Computed values

[MEAM (force field)] Si: speed of sound (longitudinal, polycrystalline) = 8.921 km/s, polycrystalline transverse sound velocity = 5.274 km/s, elastic Debye temperature θ_D = 641.0 K; vs lab value: longitudinal speed of sound = 8.4 km/s (298 K), transverse speed of sound = 5.35 km/s (298 K, isotropic average from elastic moduli), Debye temperature = 645 K (compiled low-temperature limit)
[PBEsol] GaSb: speed of sound (longitudinal, polycrystalline) = 4.055 km/s, polycrystalline transverse sound velocity = 2.339 km/s, elastic Debye temperature θ_D = 252.9 K; vs lab value: longitudinal speed of sound = 4.26 km/s (298 K), transverse speed of sound = 2.52 km/s, Debye temperature = 269 K (zincblende, calorimetric, low-temperature limit)